DFT results

| Crystal | Symmetry | System | Method | Remark | Calculated E_gap [eV] | observed |
|---|---|---|---|---|---|---|
| tetragonal Ag3Sn | I4/mmm | - | DFT-PBEsol | - | 0.00 | Ag3Sn (Pmmn): band gap = 0 eV (a metal, no gap) |
| rhombohedral Ta2GaC | R3m | - | vdW-DF3-opt1 | - | 0.00 | - |
| RhCo4 | I4/m | - | DFT-PBEsol | - | 0.00 | - |
| InSn | P-6m2 | 3 + 3 superlattice | vdW-DF3-opt1 | - | 0.00 | InSn (phase not stated): band gap = 0 eV (a metal, no gap) |
| cubic Cr2As | Fm-3m | - | MGGAC | not the ground state | 0.00 | - |
| tetragonal MoWCoNi | P4/mmm | superlattice, 2/2 stacking | DFT-PBEsol | - | 0.00 | - |
| AlB2-type HfB2 | P6/mmm | - | DFT-HSE06 | - | 0.00 | band gap = 0 eV (a metal, no gap) |
| orthorhombic V2SnSb | Pmmm | superlattice, 1/1 stacking | DFT-r2SCAN | - | 0.00 | - |
| chalcopyrite-type CuPN2 | - | - | DD-RSH-CAM | - | 4.30 | - |
| tetragonal Mo2RhCo | P4/mmm | - | DFT-r2SCAN | - | 0.00 | - |
| orthorhombic Pb2CdS3 | Immm | - | DFT (LDA) | - | 0.45 | - |
| post-perovskite MgGeO3 | - | - | DFT-HSE06 | - | 4.71 | MgGeO3 (Pbca): optical gap = 5.68 eV (polycrystal, 295 K, diffuse reflectance) |
| Mg2LaSmCu4 | P-6m2 | 1 + 1 superlattice | DFT-HSE06 | - | 0.00 | - |
| trigonal BaSrAu2As2 | P-3m1 | superlattice, 1/1 stacking | M06-SX | - | 0.00 | - |
| tetragonal Mn2FeIr2CoAlGa | P-4m2 | superlattice, 2/2 stacking | PBEsol+DMFT | - | 0.00 | - |
| cubic MnFe | Pm-3m | - | DFT-r2SCAN | - | 0.00 | - |
| tetragonal Hf2Zr2CN2 | I-4m2 | superlattice, 1/1 stacking | DFT-PBEsol | - | 0.00 | - |
| trigonal FrKAgAuTe2 | P3m1 | superlattice, 1/1 stacking | MS-B86bl | - | 0.00 | - |
| tetragonal YIrAs | I41md | - | SCAN | - | 0.00 | - |
| rhombohedral ordered Ta1.5Nb1.5Te | R32 | superlattice, 1/1 stacking | HSEsol | - | 0.00 | - |
| orthorhombic LiNaNb2Se6 | Amm2 | - | HSE06@PBE | - | 1.71 | - |
| orthorhombic GdRuPd | Imma | - | DFT-r2SCAN | - | 0.00 | - |
| orthorhombic MgAlGaSe4 | P222 | superlattice, 3/3 stacking | DFT-HSE06 | - | 2.59 | - |
| SiP | - | sheet, parallel bilayer, P-on-Si stacking | HSE06+D3 | - | 1.65 | - |